First-principles data

[DFT (PBE)] HfZrS4, sheet, +3.6% uniaxial strain along a shortest lattice vector: E_vac − E_CBM = 5.16 eV
[DFT (PBEsol)] EuGe2-type CaSi2 [P-3m1], -2.25% biaxial strain in the (11-20) plane: frequency of the lowest Γ-point optical mode (negative values denote imaginary frequencies) = 188.5 cm-1
[DFT (PBE)] TaNb2N3 [P-6m2, hexagonal], (0001) in-plane biaxial strain of +2.25%, no out-of-plane cell relaxation: theoretical band-gap energy = 0.00 eV
[DFT (PBEsol)] Sc3Si2Cl [P-3m1, trigonal]: mass density = 3.178 g/cm^3, average nearest-neighbor distance ⟨d_NN⟩ = 2.654 angstrom, length of lattice vector a = 3.788 angstrom, c = 9.525 angstrom, average Si-site bond length (6 nearest neighbors) = 2.649 angstrom
[PET-OMat-S (machine-learned potential)] SnGe4Se5 [R3m, rhombohedral]: G_H = 19.92 GPa, polycrystalline Young's modulus (Hill) = 49.74 GPa, elastic modulus C11 = 76.70 GPa, elastic modulus C12 = 21.33 GPa, elastic modulus C13 = 23.52 GPa, elastic modulus C33 = 32.32 GPa
[HSE06 hybrid DFT] Co4GeSi3 [R3, rhombohedral], uniaxially strained by +1.5% along [0001], zero transverse strain: theoretical band-gap energy = 0.00 eV
[r²SCAN+SOC] Ta4AlC3 MAX phase: theoretical band-gap energy = 0.00 eV [experimental value: band gap = 0 eV (β, metallic, no gap)]
[LAK] RuNbO4 [Cmmm] (remark: doubtful: it includes the strain energy of another functional's geometry): enthalpy of formation = -2.15 eV/atom
[DFT (PBEsol)] BaSrScTaO6 [P4/nmm, tetragonal]: mass density = 6.787 g/cm^3, average nearest-neighbor distance ⟨d_NN⟩ = 2.158 angstrom, length of lattice vector a = 5.741 angstrom, c = 8.118 angstrom
[MACE-MPA-0 (machine-learned potential)] CrAu4 [I4/m, tetragonal], uniaxial strain ε = +1% along [100]: atomic volume = 17.6 A^3/atom
[DFT (PBE)] HfVTi2O8 [Pmm2]: magnetic moment per atom = 0.08 μB/atom
[DFT (PBEsol)] In2Ga2N3As [Pmm2]: longest N bond length in the first coordination shell = 2.179 angstrom
[DFT (PBE)] ScAlN2 [P4/mmm, tetragonal]: theoretical minimum direct band gap = 0.753 eV
[DFT (PBE)] Hf2TiCrN4 [P2/m, monoclinic], (100) in-plane biaxial strain of +1.5%: magnetic moment per atom = 0.14 μB/atom
[DFT (PBE)] GaYN2 [P-4m2, tetragonal]: frequency of the lowest Γ-point optical mode (negative values denote imaginary frequencies) = 159.7 cm-1, relative permittivity ε_r (electronic contribution, averaged over directions) = 7.133
[DFT (PBEsol)] AlGa3P4 [P-43m, cubic], (001) in-plane biaxial strain of +2.4%: hole effective mass (harmonic mean over directions) = 0.229 m₀, energy relative to the unstrained structure = 9.253 meV/atom, average in-plane normal stress (+ tensile, − compressive) = 3.054 GPa
[MACE-MPA-0 (machine-learned potential)] CaCdSn [P-62m]: atomic volume = 26.6 A^3/atom
[DFT (PBEsol)] NiO [R-3m, rhombohedral], (0001) in-plane biaxial strain of +3%, no out-of-plane cell relaxation: maximum local spin moment = 1.353 μ_B, energy relative to the unstrained structure = 20.68 meV/atom, average in-plane normal stress (+ tensile, − compressive) = 13.00 GPa [experimental value: unstrained NiO (NaCl type, rhombohedrally distorted, R-3m): ordered moment = 1.8 μB (for Ni)]
[PBE+D3(BJ)] MoVS2Te2 [P3m1, trigonal], uniaxial strain ε = -1.5% along [1-100]: mean transverse normal strain = 0.310 %
[DFT (PBEsol)] rock-salt SiC [Fm-3m, cubic]: atomic volume = 8.2 A^3/atom [experimental value: SiC (R3m): volume = 10.36 Å³/atom (diffraction)]
[EAM (force field)] sigma-Ta2Al [P42/mnm, tetragonal]: atomic volume = 18.1 A^3/atom
[DFT (PBEsol)] KAgBr2 [P-3m1]: static relative permittivity = 8.2
[MS2] GaGeTe, 2D sheet: E_vac − E_CBM = 3.85 eV
[DFT-LDA] Ga2AsBr [R3m, rhombohedral], (0001) in-plane biaxial strain of +1%, no out-of-plane cell relaxation: frequency of the lowest Γ-point optical mode (negative values denote imaginary frequencies) = 36.57 cm-1
[HSE06 hybrid DFT] HgSe [P3221]: theoretical band-gap energy = 1.95 eV [experimental value: HgSe (F-43m): band gap = 0.0 eV (zero-gap material)]
[PBE+D3(BJ)] Sn2Cu [I4/mmm, tetragonal]: atomic volume = 21.6 A^3/atom
[DFT-LDA] AlN [Fm-3m]: static relative permittivity = 17.8 [experimental value: AlN (wurtzite, P63mc): static permittivity = 9.14 (quoted from earlier experiment)]
[r2SCAN meta-GGA] Cr3AgO6 [C2/m, monoclinic]: maximum local spin moment = 2.700 μ_B
[DFT (PBE)] SnSTe, 2D sheet, both in-plane lattice constants changed by +0.5% (remark: doubtful): WF = 5.76 eV
[r2SCAN meta-GGA] CdMnTe2 [I-42d] (remark: not the ground state; doubtful: it includes the strain energy of another functional's geometry): total-energy difference E − E_Pmn21 = -6.05 meV/atom
[PBE0@PBE] HfZr2GeO8 [Amm2], at 4.5 GPa: theoretical minimum direct band gap = 5.120 eV
[DFT (PBE)] Hf2Zn [I4/mmm, tetragonal]: atomic volume = 19.8 A^3/atom